Computed values

Q: What does PBEsol+SOC give for Mn2Np in Fd-3m (remark: doubtful)?
A: The D(E) averaged from about 0.2 eV below to about 0.2 eV above EF is 2.199 states/eV per atom, the maximum atom-resolved spin moment is 1.567 Bohr magnetons and the maximum absolute local orbital moment is 0.896 Bohr magnetons.
In the lab, Mn2Np (Laves phase, Fd-3m) shows an ordered moment of 0.3 μB (polycrystal, for Np, 5 K, approximate, in applied field, neutron diffraction).

Task: estimate the PBEsol result for CoMnGe in P63/mmc.
Answer: D(E) averaged from about 0.2 eV below to about 0.2 eV above EF 0.758 states/eV per atom, spin polarization P close to the Fermi level -7.35 % and maximum atom-resolved spin moment 2.385 Bohr magnetons
Experimentally, it has an ordered moment of 2.4 μB (hexagonal Ni2In-type, for Mn, NMR).

Task: estimate the MS2 result for HfO in I41md.
Answer: D(E) averaged from about 0.2 eV below to about 0.2 eV above EF 0.195 states/eV per atom and average vF 2.180 10⁵ m/s

Task: estimate the WC result for GaNiZr in P-62m (using the TiNiGa cell parameters).
Answer: D(E) averaged from about 0.2 eV below to about 0.2 eV above EF 0.516 states/eV per atom

Q: What does PBEsol give for In3Cu2Co2Sb3 in P3m1?
A: The D(E) averaged from about 0.2 eV below to about 0.2 eV above EF is 0.485 states/eV per atom, the Hill-averaged shear modulus GH is 36.16 GPa, the Hill-averaged Young's modulus is 96.01 GPa, the C11 is 138.2 GPa, the C12 is 82.61 GPa and the C13 is 67.35 GPa.

Task: estimate the r2SCAN+rVV10+SOC result for Zr3Nb3Ir2 in Pmm2 (+1.12% shear strain between [100] and [001]).
Answer: D(E) averaged from about 0.2 eV below to about 0.2 eV above EF 0.797 states/eV per atom

Task: estimate the LDA result for PdBa4 in Fdd2 (using the Ba4Ni cell parameters).
Answer: D(E) averaged from about 0.2 eV below to about 0.2 eV above EF 0.744 states/eV per atom

Task: estimate the LDA result for MgGeSi2N4 in I-4.
Answer: D(E) averaged from about 0.2 eV below to about 0.2 eV above EF 0.078 states/eV per atom